Calculated properties

According to LDA, bct Si (I4/mmm) has a shear modulus (Hill average) of 45.60 GPa, a Young's modulus (Hill average) of 116.7 GPa, an elastic constant C11 of 144.0 GPa, an elastic constant C12 of 62.58 GPa, an elastic constant C13 of 48.40 GPa and an elastic constant C33 of 192.4 GPa. In the lab, Si (Fd-3m) shows a shear modulus of 64.1 GPa. In the lab, Si (phase not stated) shows a Young's modulus of 165 GPa (melt-infiltrated phase in SiC/SiC composite matrix, nanoindentation). According to SevenNet-0 (machine-learned potential), monoclinic GaAlAsSb (Pm, monoclinic) has a shear modulus (Hill average) of 19.68 GPa and a Young's modulus (Hill average) of 52.07 GPa. At the MACE-MPA-0 (machine-learned potential) level, tetragonal CsLiNb2O6 (P4/mmm, tetragonal) shows a shear modulus (Hill average) of 88.57 GPa, a Young's modulus (Hill average) of 224.3 GPa, an elastic constant C11 of 286.4 GPa, an elastic constant C12 of 117.4 GPa, an elastic constant C13 of 76.19 GPa and an elastic constant C33 of 329.5 GPa. According to SevenNet-l3i5 (machine-learned potential), tetragonal CsScF4 (I-4m2, tetragonal) (on the lattice of CsGaF4) has a shear modulus (Hill average) of 6.20 GPa, a Young's modulus (Hill average) of 16.41 GPa, an elastic constant C11 of 27.43 GPa, an elastic constant C12 of 11.60 GPa, an elastic constant C13 of 10.58 GPa and an elastic constant C33 of 20.70 GPa. At the MEAM (force field) level, fcc Co shows a shear modulus (Hill average) of 88.34 GPa, a Young's modulus (Hill average) of 230.2 GPa, an elastic constant C11 of 279.3 GPa, an elastic constant C12 of 152.3 GPa, an elastic constant C44 of 110.2 GPa and a Poisson's ratio (Hill average) of 0.303. Experimentally, it has a Young's modulus of 199.7 GPa (β (fcc), 298 K), a C11 of 225 GPa (298 K), a C12 of 160 GPa (298 K), a C44 of 92 GPa (298 K) and a Poisson's ratio of 0.337 (β (fcc), 298 K). Experimentally, Co (P63/mmc) has a shear modulus of 79 GPa. At the GFN1-xTB (tight binding) level, SnGe7 (P3m1) shows a shear modulus (Hill average) of 25.44 GPa, a Young's modulus (Hill average) of 67.75 GPa, an elastic constant C11 of 98.81 GPa, an elastic constant C12 of 53.25 GPa, an elastic constant C13 of 44.67 GPa and an elastic constant C33 of 120.9 GPa. According to GGA-PBEsol, trigonal Sc3C2F (P-3m1, trigonal) has a shear modulus (Hill average) of 64.98 GPa, a Young's modulus (Hill average) of 164.6 GPa, an elastic constant C11 of 275.3 GPa, an elastic constant C12 of 73.97 GPa and an elastic constant C13 of 51.04 GPa. At the PET-OMAD-S+D3(BJ) (machine-learned potential) level, WZ InAs shows a shear modulus (Hill average) of 23.86 GPa, a Young's modulus (Hill average) of 63.01 GPa, an elastic constant C11 of 92.36 GPa, an elastic constant C12 of 47.68 GPa, an elastic constant C13 of 35.16 GPa and an elastic constant C33 of 105.9 GPa. In the lab, InAs (F-43m) shows a shear modulus of 30.5 GPa (isotropic average) and a Young's modulus of 74 GPa. At the GGA-PBEsol level, zinc-blende HgSe shows a shear modulus (Hill average) of 14.45 GPa, a Young's modulus (Hill average) of 39.64 GPa, an elastic constant C11 of 61.46 GPa, an elastic constant C12 of 46.43 GPa, an elastic constant C44 of 22.35 GPa and a Poisson's ratio (Hill average) of 0.372. Experimentally, it has a shear modulus of 14.8 GPa (isotropic average of measured elastic constants), a C11 of 62.2 GPa (ultrasonic wave velocities), a C12 of 46.4 GPa (ultrasonic), a C44 of 22 GPa (single crystal, 298 K) and a Poisson's ratio of 0.361 (isotropic average of measured elastic constants). According to PET-OMat-S (machine-learned potential), orthorhombic VNb2TaO8 (Cmm2, orthorhombic) has a shear modulus (Hill average) of 77.04 GPa, a Young's modulus (Hill average) of 202.3 GPa, a Poisson's ratio (Hill average) of 0.313, a longitudinal speed of sound in a polycrystal of 6.737 km/s, a transverse speed of sound in a polycrystal of 3.516 km/s and an elastic Debye temperature of 509.9 K. According to Stillinger-Weber (force field), wurtzite CdS (P6_3mc, hexagonal) has a shear modulus (Hill average) of 41.72 GPa, a Young's modulus (Hill average) of 101.9 GPa, an elastic constant C11 of 118.8 GPa, an elastic constant C12 of 34.37 GPa, an elastic constant C13 of 30.00 GPa and an elastic constant C33 of 123.2 GPa. Experimentally, it has a shear modulus of 15 GPa (hexagonal, polycrystal, 293 K), a Young's modulus of 42 GPa, a C11 of 90.7 GPa, a C12 of 58.1 GPa (hexagonal, single crystal, constant electric field), a C13 of 47.9 GPa (hexagonal, single crystal, 293 K, ultrasonic) and a C33 of 94.4 GPa. According to PBE+D3(BJ), ZrSnS4 (P2/m) (remark: doubtful) has a shear modulus (Hill average) of 20.63 GPa, a Young's modulus (Hill average) of 51.73 GPa and a Poisson's ratio (Hill average) of 0.254. According to PBE+D3, hexagonal InBNP (P-6m2, hexagonal) (remark: doubtful) has a shear modulus (Hill average) of 25.81 GPa, a Young's modulus (Hill average) of 68.26 GPa, an elastic constant C11 of 295.2 GPa, an elastic constant C12 of 171.5 GPa, an elastic constant C13 of 1.26 GPa and an elastic constant C33 of 23.20 GPa. At the PET-OMat-S (machine-learned potential) level, orthorhombic GaAl2AsSb2 (Imm2, orthorhombic) shows a shear modulus (Hill average) of 31.04 GPa, a Young's modulus (Hill average) of 77.38 GPa, a Poisson's ratio (Hill average) of 0.246, a Vickers hardness (empirical estimate) of 4.687 GPa, a longitudinal speed of sound in a polycrystal of 4.588 km/s and a transverse speed of sound in a polycrystal of 2.662 km/s. At the PET-MAD-S 1.6 (machine-learned potential) level, zinc-blende GaP (F-43m) shows a shear modulus (Hill average) of 49.70 GPa, a Young's modulus (Hill average) of 123.0 GPa, an elastic constant C11 of 123.2 GPa, an elastic constant C12 of 55.53 GPa, an elastic constant C44 of 64.34 GPa and a Poisson's ratio (Hill average) of 0.237. In the lab, GaP (F-43m) shows a shear modulus of 56 GPa (polycrystal, 298 K), a Young's modulus of 142 GPa, a C11 of 141.2 GPa (zincblende, single crystal, 300 K, n-type, 1-8e16 cm-3), a C12 of 63 GPa (zincblende), a C44 of 70.3 GPa (cubic) and a Poisson's ratio of 0.244 (isotropic average of measured elastic constants). At the SevenNet-0 (machine-learned potential) level, Mg2Hg3S4Se (R3m) shows a shear modulus (Hill average) of 13.20 GPa, a Young's modulus (Hill average) of 36.19 GPa, an elastic constant C11 of 65.71 GPa, an elastic constant C12 of 42.79 GPa, an elastic constant C13 of 31.88 GPa and an elastic constant C33 of 74.63 GPa. At the PBE+D3(BJ) level, cubic RbF (F-43m, cubic) shows a shear modulus (Hill average) of 2.69 GPa, a Young's modulus (Hill average) of 7.70 GPa, an energy relative to the rocksalt structure of 110.7 meV/atom and a Poisson's ratio (Hill average) of 0.432. Measurements on RbF (Fm-3m) find a shear modulus of 12.7 GPa (single crystal, Voigt-Reuss-Hill average of single-crystal constants). Measurements on RbF (NaCl structure, Fm-3m) find a Young's modulus of 33.35 GPa (polycrystal, 298 K, Voigt-Reuss-Hill average of single-crystal constants, from single-crystal elastic constants) and a Poisson's ratio of 0.299 (polycrystal, 298 K, Voigt-Reuss-Hill average of single-crystal constants, from single-crystal elastic constants). According to PET-OMat-S (machine-learned potential), In5AlN6 (P31m) has a shear modulus (Hill average) of 63.11 GPa, a Young's modulus (Hill average) of 163.1 GPa, an elastic constant C11 of 221.8 GPa, an elastic constant C12 of 96.57 GPa, an elastic constant C13 of 75.85 GPa and an elastic constant C33 of 235.2 GPa. At the PBE+D3(BJ) level, trigonal Na2CuBr3 (P-3m1, trigonal) (remark: doubtful: the cell is unstable against strain in DFT) shows a shear modulus (Hill average) of 10.52 GPa, a Young's modulus (Hill average) of 28.49 GPa, an elastic constant C11 of 43.35 GPa, an elastic constant C12 of 30.81 GPa, an elastic constant C13 of 24.86 GPa and an elastic constant C33 of 45.79 GPa. At the MACE-MPA-0+D3(BJ) (machine-learned potential) level, tetragonal Cu2GaTlS4 (I-4, tetragonal) shows a shear modulus (Hill average) of 23.08 GPa, a Young's modulus (Hill average) of 62.60 GPa, an elastic constant C11 of 89.32 GPa, an elastic constant C12 of 62.25 GPa, an elastic constant C13 of 64.25 GPa and an elastic constant C33 of 92.02 GPa. At the PET-MAD-S 1.6 (machine-learned potential) level, trigonal Y2InN3 (P-3m1, trigonal) (on the lattice of Sc2InN3) shows a shear modulus (Hill average) of 158.5 GPa, a Young's modulus (Hill average) of 408.1 GPa, an elastic constant C11 of 544.5 GPa, an elastic constant C12 of 209.1 GPa, an elastic constant C13 of 224.3 GPa and an elastic constant C33 of 473.5 GPa. At the MACE-MPA-0 (machine-learned potential) level, CaO shows a shear modulus (Hill average) of 75.61 GPa, a Young's modulus (Hill average) of 183.4 GPa, an elastic constant C11 of 202.1 GPa, an elastic constant C12 of 58.78 GPa, an elastic constant C44 of 78.37 GPa and a Poisson's ratio (Hill average) of 0.213. Experimentally, it has a shear modulus of 76.1 GPa (lime, polycrystal, 298 K, 98% dense, ultrasonic interferometry), a Young's modulus of 200 GPa (ceramic), a C11 of 221.89 GPa (rock salt, 298 K, sound velocities), a C12 of 60 GPa (lime, single crystal, 298 K), a C44 of 80.6 GPa (lime, single crystal, 298 K) and a Poisson's ratio of 0.21 (isotropic average of measured elastic constants). At the PET-MAD-S 1.6 (machine-learned potential) level, δ′-NbN (P6_3/mmc, hexagonal) shows a shear modulus (Hill average) of 180.2 GPa, a Young's modulus (Hill average) of 431.9 GPa, an elastic constant C11 of 480.4 GPa, an elastic constant C12 of 168.6 GPa, an elastic constant C13 of 64.69 GPa and an elastic constant C33 of 589.6 GPa. Experimentally, NbN (hexagonal epsilon-NbN, P63/mmc) has a shear modulus of 200.5 GPa (ceramic, 300 K, ultrasonic interferometry). Experimentally, NbN (ε, hexagonal, P63/mmc) has a Young's modulus of 480 GPa. At the GFN1-xTB (tight binding) level, Al3PAs2 (Imm2) shows a shear modulus (Hill average) of 31.81 GPa, a Young's modulus (Hill average) of 82.60 GPa, a Poisson's ratio (Hill average) of 0.298, a Vickers hardness (empirical estimate) of 4.803 GPa, a longitudinal speed of sound in a polycrystal of 5.733 km/s and a transverse speed of sound in a polycrystal of 3.073 km/s.